DFT results

Within r2SCAN+rVV10, KGdSe2 (space group R-3m) is found to have a net magnetic moment μ of 0.00 μB/atom.

Within r²SCAN, Cu2NiSiSe4 (space group Fmm2) is found to have a net magnetic moment μ of 0.00 μB/atom.

FeSeCl7 (space group P1) was studied in r2SCAN+U+rVV10, where its net magnetic moment μ equals 0.00 μB/atom.

Within r²SCAN, Ti2CoPt2CuZn2 (space group P-4m2) is found to have a net magnetic moment μ of 0.00 μB/atom.

Within r²SCAN, MnNi3Al2 (space group P-3m1) is found to have a net magnetic moment μ of 0.00 μB/atom.

Within r2SCAN+U, Fr2AgFeF6 (space group Fm-3m) is found to have a net magnetic moment μ of 0.00 μB/atom.

Within r²SCAN, Fe2CoPt4Cu (space group P4mm) is found to have a net magnetic moment μ of 1.22 μB/atom.

Within r²SCAN, TaVIrPt (space group Pmmm) is found to have a net magnetic moment μ of 0.00 μB/atom.

Within r2SCAN+rVV10, K3Sr2USe6 (space group C2/m) is found to have a net magnetic moment μ of 0.00 μB/atom.

K2InVBr6 (space group P-1) was studied in r2SCAN+U+rVV10, where its net magnetic moment μ equals 0.00 μB/atom.

RbZn2NpBr8 (space group R-3) was studied in r2SCAN+rVV10, where its net magnetic moment μ equals 0.33 μB/atom.

Within r²SCAN, YTiSb (space group I4/mmm) is found to have a net magnetic moment μ of 0.00 μB/atom.

Within r²SCAN, FeNiSi (space group Pnma) is found to have a net magnetic moment μ of 0.00 μB/atom.

Within r²SCAN, Zr4VSe8 (space group C2/m) is found to have a net magnetic moment μ of 0.00 μB/atom.

Within r²SCAN, FePd3 (space group I4/mmm) is found to have a net magnetic moment μ of 1.04 μB/atom. When FePd3 (Pm-3m) is measured, the saturation moment per atom is 1.09 μB (experimental moment per formula unit).

Within r2SCAN+rVV10, Cs2NpBr4F2 (space group C2/m) is found to have a net magnetic moment μ of 0.33 μB/atom.

InCrSbF6 (space group P1) was studied in r2SCAN+U+rVV10, where its net magnetic moment μ equals 0.44 μB/atom.

Within r2SCAN+U, Rb2U3TaO12 (space group C2/m) is found to have a net magnetic moment μ of 0.00 μB/atom.

Cs4As3 (space group Cmcm) was studied in r2SCAN+rVV10, where its net magnetic moment μ equals 0.00 μB/atom.

La5Sn2OSe (space group P4/mmm) was studied in r2SCAN+rVV10, where its net magnetic moment μ equals 0.12 μB/atom.

Within r²SCAN, Cs2NaCaF6 (space group Fm-3m) is found to have a net magnetic moment μ of 0.10 μB/atom.

CuHf2F11 (space group C2/c) was studied in r²SCAN, where its net magnetic moment μ equals 0.14 μB/atom.

La6CoIrSn2 (space group C2/m) was studied in r²SCAN, where its net magnetic moment μ equals 0.00 μB/atom.

Within r2SCAN+rVV10, CsCe2CuTeSe3 (space group Cmcm) is found to have a net magnetic moment μ of 0.00 μB/atom.

CaNi2Cu (space group R3m) was studied in r²SCAN, where its net magnetic moment μ equals 0.14 μB/atom.

Mg5Zr3 (space group Cmmm) was studied in r²SCAN, where its net magnetic moment μ equals 0.00 μB/atom.

Sr4Fe3IrSi4 (space group Pm) was studied in r2SCAN+rVV10, where its net magnetic moment μ equals 0.00 μB/atom.

MoCoAs (space group Pnma) was studied in r²SCAN, where its net magnetic moment μ equals 0.02 μB/atom.

Sr2ZrVO6 (space group Pnma) was studied in r2SCAN+U, where its net magnetic moment μ equals 0.00 μB/atom.

Within r²SCAN, La5Sn2 (space group C2/c) is found to have a net magnetic moment μ of 0.00 μB/atom.

Within r²SCAN, Mg2HfFe9 (space group R-3m) is found to have a net magnetic moment μ of 1.78 μB/atom.

V4CrPt5 (space group P4/mmm) was studied in r²SCAN, where its net magnetic moment μ equals 0.00 μB/atom.